At the r2SCAN meta-GGA level, rhombohedral PdAu (#166) (-1.5% biaxial strain in the (11-20) plane) shows a density of states within about 0.2 eV of the Fermi level of 0.641 states/eV per atom, a mean Fermi velocity of 5.053 10⁵ m/s, an energy relative to the unstrained cell of 4.964 meV/atom and a mean in-plane stress, positive in tension of -3.293 GPa.

At the GLLB-SC level, orthorhombic CaTiN₂ (#59) shows a calculated smallest direct gap of 1.928 eV.

At the PET-MAD-S 1.6 (machine-learned potential) level, CuAgCdPbSe2Te2 (P1) shows a lowest optical phonon at the zone centre (negative if imaginary) of 34.52 cm⁻¹.

According to GW (G₀W₀@r²SCAN), Ba2SrZr2TiO9 (P-3m1) (on the lattice of Ba2SrZr2PbO9) has a calculated smallest direct gap of 4.231 eV.

At the revTPSS level, tetragonal CaIn₂Te₄ (#97) shows a hole mass (harmonic mean over directions) of 0.269 m_e.

According to RPA@PBEsol, tetragonal FeCo₂Pd (#123) (remark: doubtful: it includes the strain energy of another functional's geometry) has a formation energy of -0.04 eV per atom.

At the MS0 level, tetragonal HfCuSi₂ (#129) shows a density of states within about 0.2 eV of the Fermi level of 0.372 states/eV per atom.

At the r²SCAN+D3(BJ) level, BiSbSe4 (P-1) shows an electron effective mass of 0.20 electron masses.

According to HSE06 hybrid DFT, rhombohedral Sc₃Ga₂Al₂N₇ (#160) has a calculated smallest direct gap of 2.477 eV.

According to r²SCAN+rVV10, orthorhombic NbNiSi₃ (#65) has a calculated band gap of 0.00 eV.

At the HSE06 hybrid DFT level, Fe2Pt7 (Fmmm) shows a formation energy of -0.41 eV per atom.

According to PET-MAD-S 1.6 (machine-learned potential), orthorhombic Cs₂K₂HfS₄ (#21) has a formation energy of -1.55 eV per atom.

Experiment gives unstrained CuInS2 (I-42d) a volume of 21.20 Å³/atom (diffraction). According to rMS-RPBEl, CuAu-ordered copper indium sulfide (-1.6% biaxial strain in the (001) plane) has a volume of 21.4 Å³ per atom.

At the r²SCAN+rVV10 level, triclinic C₄H₁₀N₄O₂ (#2) shows an electron effective mass of 1.14 electron masses.

According to DFT (PBEsol), Ta3HfO8 (Cmmm) has an energy relative to the I4/mmm order of 0.510 meV/atom.

At the OFR2 level, tetragonal Ta₂Fe₃Al (#123) (remark: doubtful: it includes the strain energy of another functional's geometry) shows a formation energy of -0.27 eV per atom.

At the r²SCAN+D4 level, triclinic Sb₄O₂S₂TeSe (#1) shows a calculated band gap of 0.88 eV.

At the r2SCAN meta-GGA level, Zr5Ru4Co (P4/mmm) (at 12 GPa) shows a lattice constant a of 3.194 Å, a lattice constant c of 15.77 Å, a density of 9.493 g/cm³, a mean distance to the nearest neighbour of 2.747 Å, a shortest distance from Zr to its first shell of neighbours of 2.709 Å and a longest distance from Zr to its first shell of neighbours of 3.194 Å.

According to DFT (PBEsol), orthorhombic Fr₈ZrSnTe₈ (#38) has a calculated smallest direct gap of 1.446 eV.

At the MACE-MPA-0 (machine-learned potential) level, Ti5Co6Cu (Immm) shows a lowest optical phonon at the zone centre (negative if imaginary) of 109.8 cm⁻¹.

According to MACE-MPA-0 (machine-learned potential), orthorhombic LaMnIrP₂ (#22) has a lowest optical phonon at the zone centre (negative if imaginary) of 35.57 cm⁻¹.

At the DFT (PBEsol) level, Ba3Ga3Si2SbO14 (P321) shows a calculated band gap of 3.53 eV.

At the GFN1-xTB (tight binding) level, rhombohedral InB₄N₂P₃ (#160) shows a volume of 11.8 Å³ per atom.

According to DFT (PBEsol), mitrofanovite Pt₃Te₄ (#166) (at 1 GPa) has a density of states within about 0.2 eV of the Fermi level of 0.319 states/eV per atom.

According to HSE06 hybrid DFT, orthorhombic Sr₂CdPBi (#36) has an onset of strong absorption (10 per μm) of 2.089 eV, a reflectance at 589 nm of 37.16 %, a refractive index at 589 nm of 4.062, an extinction coefficient at 589 nm of 0.480, a refractive index at 193 nm of 1.115 and an extinction coefficient at 193 nm of 1.864.

According to HSE06 hybrid DFT, monoclinic ordered In₀.₆Al₀.₄Sb₀.₆As₀.₄ (#8) (+2% biaxial strain in the (001) plane, other dimensions held) has a calculated band gap of 0.60 eV.

According to SevenNet-0 (machine-learned potential), tetragonal Lu₂SbO₂ (#139) has a bulk modulus of 66 GPa.

At the PET-MAD-S 1.6 (machine-learned potential) level, SnHg2ZnTe4 (R3m) (remark: without LO-TO splitting) shows a highest zone-center phonon of 158 cm⁻¹.

Experiment gives MnGe (B20 cubic, P213) an ordered moment of 1.83 μB (for Mn, 10 K, neutron powder diffraction). At the BEEF-vdW level, hexagonal manganese monogermanide (#191) shows a density of states within about 0.2 eV of the Fermi level of 0.476 states/eV per atom, a spin polarisation near the Fermi level of -22.93 % and a largest spin moment on one atom of 2.135 μB.

According to HSE06 hybrid DFT, V2MoS2Se4 (P3m1) has a magnetic moment of 0.22 μB per atom.

According to DFT (PBEsol), monoclinic Ge₆S₃Se₂Te (#8) has a lattice constant a of 12.82 Å, a lattice constant b of 3.889 Å, a lattice constant c of 11.21 Å, a density of 5.271 g/cm³, a mean distance to the nearest neighbour of 2.568 Å and a β of the conventional cell of 112.8 °.

According to DFT-LDA, tetragonal SrCu₂SiS₄ (#121) has a formation energy of -1.01 eV per atom.